[vdW-DF3-opt2] Al2NiY (Cmcm): V/N = 17.6 Å³/atom
[r2SCAN+D3] TaYBa2O6 (Fm-3m): V/N = 15.0 Å³/atom
[optB86b-vdW] α-MoO3 (Pnma): V/N = 12.8 Å³/atom; vs lab value: volume 12.69 Å³/atom (diffraction)
[revTPSS] rocksalt KCl: V/N = 32.2 Å³/atom; vs lab value: volume 31.15 Å³/atom (diffraction)
[HSE06+D3] D022 Al3Ti: V/N = 14.9 Å³/atom
[r2SCANh] KSbSe2 (P-1): V/N = 31.4 Å³/atom; vs lab value: volume 30.48 Å³/atom (diffraction)
[PBE] HgYCsSe3 (Cmcm): V/N = 32.8 Å³/atom; vs lab value: volume 30.65 Å³/atom (153 K, diffraction)
[revPBE+D3] SnSr2Se5 (P2_12_12): V/N = 26.0 Å³/atom; vs lab value: volume 26.77 Å³/atom (293 K, diffraction)